Simulation summary

Ni2B (I4/mcm), (312) surface, no spin by DFT (PBEsol) -> WF 5.18 eV
InSbSi2Te6 (R3, no. 146) by HSE06 hybrid DFT -> calculated VBM–CBM gap 0.97 eV
BaMn2Ru4O11 (P63mc, no. 186) by r2SCAN meta-GGA -> E_f -1.64 eV/atom
α-NbO2 (I41/a, no. 88) by HSE06 hybrid DFT -> magnetization M 0.00 μB per atom
Sr2CuO2Br (R-3m) by r²SCAN+rVV10 -> E_f -2.30 eV/atom
Bi5CuS8 (C2) by the study of doping limits (r²SCAN, against HSE06's band edges) -> n-type doping limit below the conduction band minimum -0.06 eV, p-type Fermi level limit above E_v 0.58 eV, higher of the two doping limits, each measured into the gap from its band edge 0.58 eV
RbNa2Ag3P2 (R-3m, no. 166) by r²SCAN+rVV10 -> E_f -0.35 eV/atom
Ru2Si3 (Pbcn, no. 60) by r²SCANh -> calculated VBM–CBM gap 1.10 eV [measured: band gap 0.7 eV (low-temperature, thermal gap, approximate)]
Bi2Si3O9 (P63/m, no. 176) by HSE06 hybrid DFT (remark: without LO-TO splitting) -> highest optical phonon frequency at Γ 1083 cm-1
LaIrSi3 (I4mm, no. 107) by r2SCAN meta-GGA -> mass per unit volume 7.60 g cm⁻³, ΔE vs. competing phases -60 meV atom⁻¹, cohesive energy of the solid 5.91 eV/atom, density of states at the Fermi level 0.31 per eV per atom
scheelite ZrGeO4 by r2SCAN meta-GGA -> calculated VBM–CBM gap 4.54 eV
Sr3Nb2O7 (001) surface (Cmcm, no. 63) by r2SCAN meta-GGA (remark: perhaps lowered by a distortion) -> surface energy σ 1.13 J/m^2
Ti2Ni (Fd-3m) by r2SCAN meta-GGA (remark: the magnetic order is undecided) -> magnetization M 0.09 μB per atom
FeB-type HfSi (Pnma) by r²SCAN+rVV10 -> volume 16.8 Å³ per atom [measured: volume 16.97 Å³/atom (diffraction)]
In6Te7 (P21/m, no. 11) by r²SCAN+rVV10 -> E_f -0.38 eV/atom
Pr2Hf2O7 pyrochlore by r2SCAN meta-GGA -> shear modulus μ 99 GPa, elastic modulus 250 GPa